tetragonal VW2GeSi5 (I4mm, no. 107), (110) surface plane, 9.0 Å film by DFT-LDA → mean density of states in a window of roughly ±0.2 eV centred on E_F 0.637 states/eV per atom
hexagonal PbTe (lead telluride) (P63/mmc, no. 194) by HSE06 hybrid DFT → V/N 35 Å³ per atom [experimental value: PbTe (Fm-3m): volume = 33.36 Å³/atom (120 K, diffraction)]
trigonal HfZrCN (P3m1, no. 156), (11-20) surface plane, 6.4 Å film by DFT (PBEsol) → mean density of states in a window of roughly ±0.2 eV centred on E_F 0.440 states/eV per atom
rutile WO2 (P42/mnm) by r2SCAN meta-GGA → unit-cell edge length a 4.981 Å, length of lattice vector c 2.683 Å, calculated density 10.77 g/cm³, mean nearest-neighbour distance 1.969 Å, minimum atomic pair distance r_min 1.969 Å [experimental value: WO2 (δ, P21/c): density = 10.82 g/cm³ (theoretical (X-ray) density)]
β-MgMoO4, Mo-site Zn (Zn_Mo) (site 2 of 2), 1 in 4 by HSE06 hybrid DFT → computed maximum gap around the Fermi energy 2.268 eV, computed energy gap between occupied and unoccupied states 2.268 eV, total spin magnetic moment of the cell 4 μ_B, largest atomic spin magnetic moment 1.519 μ_B [experimental value: MgMoO4 (C2/m): optical gap = 4.97 eV (the energy at which the edge's Urbach tails converge, from 100 to 500 K, by optical absorption, on a single crystal)]
cubic RuPdAs (ruthenium palladium arsenide) (F-43m, no. 216), (110) surface plane, 12.1 Å film by DFT (PBEsol) → work function 4.8 eV
monoclinic Co-Pd-Ni compound Co2PdNi6 (C2/m, no. 12), (001) surface plane, 21.3 Å film by DFT-LDA (remark: doubtful: it includes the strain energy of another functional's geometry) → E_surf 3.6 J/m2
monoclinic BiTaO4 (bismuth tantalum oxide) (Cm, no. 8), (010) surface plane, 7.9 Å film by DFT (PBEsol) → E_surf 0.5 J/m2
MgScGa (F-43m), (110) surface, 9.0 Å film by HSE06 hybrid DFT → ionisation energy 4.1 eV
tetragonal Pb4SnSSe4 (I4/m, no. 87), (100) surface plane, 4.8 Å film by HSE06 hybrid DFT → ionisation energy 4.7 eV
D024 TiPd3, Ti-site As (As_Ti) (site 2 of 2), 1 in 12 by PET-OMat-S (machine-learned potential) → substitution energy E_sub 1.8 eV
trigonal SnGeSi4 (P-3m1, no. 164), neutral interstitial Ge (Ge_i), 36-atom cell, from the pure elements by HSE06 hybrid DFT (remark: doubtful: it includes the strain energy of another functional's geometry) → formation energy 3.3 eV